Calculated properties

UO3 (Cmcm) by r²SCAN => calculated band gap 2.27 eV [measured: UO3 (Pm-3m): band gap 2.17 eV (experimental value quoted from Idriss)]
tetragonal AuCuI2 (I-42d) by HSE06 => calculated band gap 1.52 eV
orthorhombic K2O3Rb2 (Cmmm) by r²SCAN => calculated band gap 1.20 eV
rhombohedral Cl3LiNb (R3c) by r²SCAN => calculated band gap 1.83 eV
orthorhombic ScSi2Ti (Pmn21) by r²SCAN => calculated band gap 0.00 eV
orthorhombic BiRh2Sb (Pmn21) by r²SCAN => calculated band gap 0.00 eV
rhombohedral Ac3N3O4 (R-3m) by r2SCANh => calculated band gap 4.09 eV
Nowotny–Juza LiNZn by evGW0 => calculated band gap 1.95 eV [measured: band gap 1.91 eV (at an unstated temperature)]
double perovskite Ba2MgO6Te by G0W0 with spin-orbit coupling => calculated band gap 4.73 eV
cubic BiPt3 (Pm-3m) by PBE => calculated band gap 0.00 eV
monoclinic HfO3Rb2 (C2/m) by r²SCAN => calculated band gap 4.06 eV
BaSc2ZrTe6 (P312) by HSE06 => calculated band gap 0.85 eV
tetragonal CrO2Sr (P4/mmm) by PBE0 => calculated band gap 2.71 eV
orthorhombic ordered Cs0.5Rb0.5Au (Amm2) by HSE06 => calculated band gap 0.30 eV
monoclinic Ir2S3Si (P21) by HSE06 => calculated band gap 0.20 eV
rhombohedral B9Be2N9 (R3m) by r²SCAN => calculated band gap 0.00 eV